Computed values

Q: What does PBEsol give for TaW₃Ag₂ (Cmmm) (remark: without LO-TO splitting)?
A: The highest optical phonon frequency at Γ is 209 cm^-1.

Task: estimate the PBEsol result for hexagonal Mn3Ge (P63/mmc) (+2.4% biaxial strain in the (11-20) plane) (remark: without LO-TO splitting).
Answer: highest optical phonon frequency at Γ 312 cm^-1

Q: What does r²SCAN give for BeCd2S2Se (I-4m2) (remark: without LO-TO splitting)?
A: The highest optical phonon frequency at Γ is 504 cm^-1.

Task: estimate the r²SCAN result for Ti₄MoWC₄ (Pm) (-1.5% biaxial strain in the (001) plane) (remark: without LO-TO splitting).
Answer: highest optical phonon frequency at Γ 732 cm^-1

Task: estimate the MACE-MPA-0 (machine-learned potential) result for CaPtGa₆ (P4/mmm) (remark: without LO-TO splitting).
Answer: highest optical phonon frequency at Γ 229 cm^-1

Task: estimate the PBEsol result for alpha-WSnO₄ (+0.5% biaxial strain in the (001) plane) (remark: without LO-TO splitting).
Answer: highest optical phonon frequency at Γ 951 cm^-1
In the lab, unstrained WSnO4 (Pnna) shows a highest zone-centre phonon of 778 cm⁻¹ (powder, micro-Raman spectroscopy).

Q: What does r²SCAN give for Cs₂Na₂SeIBr (I4mm) (remark: without LO-TO splitting)?
A: The highest optical phonon frequency at Γ is 277 cm^-1.

Task: estimate the PET-OMat-S (machine-learned potential) result for CaZrBi₂ (R-3m) (-2.4% uniaxial strain along [1-100]) (remark: without LO-TO splitting).
Answer: highest optical phonon frequency at Γ 173 cm^-1

Q: What does r2SCAN+D3(BJ)-ATM give for Li2O (Pnma) (-1.2% biaxial strain in the (001) plane) (remark: without LO-TO splitting)?
A: The highest optical phonon frequency at Γ is 707 cm^-1.
When unstrained Li2O (antifluorite, Fm-3m) is measured, the highest zone-centre phonon is 520 cm⁻¹ (powder, Raman spectroscopy).

Task: estimate the r2SCAN+D3(BJ)-ATM result for CaAu₂SiSTe₃ (Cm) (remark: without LO-TO splitting).
Answer: highest optical phonon frequency at Γ 521 cm^-1

Q: What does r²SCAN give for ScInAl₂N₄ (P-4m2) (at 5 GPa) (remark: without LO-TO splitting)?
A: The highest optical phonon frequency at Γ is 779 cm^-1.

Task: estimate the r²SCAN result for LaYO₄ (P1) (remark: without LO-TO splitting).
Answer: highest optical phonon frequency at Γ 844 cm^-1

Q: What does r²SCAN give for Bi2ScO4F (C2/m) (on the lattice of Bi2TlO4F) (remark: without LO-TO splitting)?
A: The highest optical phonon frequency at Γ is 501 cm^-1.

Q: What does r²SCAN give for Ga₄BP₅ (I-4m2) (remark: without LO-TO splitting)?
A: The highest optical phonon frequency at Γ is 638 cm^-1.

Q: What does MACE-MPA-0 (machine-learned potential) give for CoPt₂ (Immm) (remark: without LO-TO splitting)?
A: The highest optical phonon frequency at Γ is 186 cm^-1.

Q: What does PBEsol give for ordered Al₀.₂₅In₀.₇₅S (Pm-3m) (remark: without LO-TO splitting)?
A: The highest optical phonon frequency at Γ is 243 cm^-1.